Computed values

[rSCAN] potarite (PdHg) (space group P4/mmm, #123), +4.5% shear, axes [100] and [001]: N(E) within ~0.2 eV of EF = 0.262 states/eV per atom, average Fermi velocity = 10.12 10⁵ m/s
[HSE12] LaSb (space group P63/mmc) (remark: doubtful: it includes the strain energy of another functional's geometry): energy difference ΔE with respect to the Pm-3m phase = -87.30 meV per atom
[PET-OMat-S (machine-learned potential)] HfV2In (space group P4/mmm, #123) (remark: not the ground state; without LO-TO splitting): highest optical phonon frequency at Γ = 279 1/cm
[PBEsol] CaIn2Pb (space group P4/mmm, #123) (remark: without LO-TO splitting): highest optical phonon frequency at Γ = 178 1/cm
[PBEsol] InTlH6 (space group Fm-3m): V/N = 14 Å^3/atom
[r2SCAN] niobium dioxide (NbO2) (space group C2/m, #12): enthalpy of formation = -2.7 eV/atom [experimental value: NbO2 (I41/a): formation enthalpy -796.2 kJ/mol (298 K)]
[r2SCAN] Nb2MoAu2 (space group I4/mmm, #139): bulk modulus K = 204 GPa
[evGW0@r2SCAN] PbZnS2 (space group I-42d, #122): theoretical band-gap energy = 1.8 eV
[PET-OMAD-S+D3(BJ) (machine-learned potential)] Y3Al3In2N8 (space group P2/m): V/N = 12 Å^3/atom
[PBEsol] RbNaZnSe2 (space group C2/c, #15): directionally averaged hole effective mass (harmonic mean) = 0.670 mₑ
[HSE06+D3] carbon dioxide (CO2) (space group P4_2/mnm, #136), at a pressure of 8 GPa: strong-absorption edge at α = 10 × 10⁴ cm⁻¹ = 9.520 eV, power reflection coefficient at 589 nm = 5.331 %, real part of the complex refractive index at 589 nm = 1.600, extinction coefficient κ (λ = 589 nm) = 0.000, real part of the complex refractive index at 193 nm = 1.750, extinction coefficient κ (λ = 193 nm) = 0.000 [experimental value: CO2 (solid, Pa-3) at ambient pressure: refractive index 1.41 (at 589 nm)]
[HSE12] KScTe2 (space group R-3m, #166), same cell size and shape as RbScTe2: theoretical direct band gap = 2.515 eV
[r2SCAN+D3(BJ)] C7F5N (space group Pc, #7): V/N = 13 Å^3/atom [experimental value: C7F5N (Cmce): volume 12.91 Å³/atom (180 K, diffraction)]
[r2SCAN] NbMo2CrN4 (space group P3m1, #156), P3m1 ordered phase, 9% dissimilar pairs: V/N = 10 Å^3/atom
[LDA] Ti2CrIr2NiGa2 (space group P-4m2, #115): orbital part of the moment on the most strongly magnetic element = 0.029 μ_B, Poisson's ratio (Hill) = 0.351, longitudinal wave speed cL in a polycrystal = 5.364 km s⁻¹, shear sound speed (polycrystalline) = 2.569 km s⁻¹, elastic Debye temperature θD = 365.1 K
[PET-OMat-S (machine-learned potential)] FeCoNi2 (space group I4/mmm, #139): VRH shear modulus G = 89.37 GPa, Hill Young's modulus EH = 232.0 GPa, second-order elastic constant C11 = 248.0 GPa, second-order elastic constant C12 = 180.4 GPa, second-order elastic constant C13 = 144.9 GPa, second-order elastic constant C33 = 287.3 GPa
[r2SCAN] Ba2CoB2O6 (space group R-3m, #166), +2.4% biaxial strain parallel to (0001): electron spin polarization in an energy window around EF = -100 %, maximum site-projected spin moment = 2.685 μ_B, average in-plane stress (tensile positive) = 6.864 GPa
[mBEEF] IrAgCu2Co4 (space group P3m1, #156) (remark: doubtful: it includes the strain energy of another functional's geometry): enthalpy of formation = 0.2 eV/atom
[LDA] CB4Cl6O (space group R3m, #160), +4.5% shear, axes [11-20] and [0001]: E(ε) − E(0) = 0.476 meV per atom, shear stress = 0.176 GPa
[SevenNet-l3i5 (machine-learned potential)] Mg3GaSn4 (space group Pmmm, #47): enthalpy of formation = -0.1 eV/atom
[r2SCAN] MnPt2Cd (space group P4/mmm, #123): net magnetic moment μ = 0.0 μ_B/atom
[HSE06] Zr2PdNi3In2 (space group P-4m2, #115): V/N = 16 Å^3/atom
[rev-vdW-DF2] HfZr2NbSe8 (space group P2/m): average of the 6 shortest interatomic distances from the Nb site = 2.637 Å
[PBEsol] Ga2S2Te (space group Immm, #71): N(E) within ~0.2 eV of EF = 0.224 states/eV per atom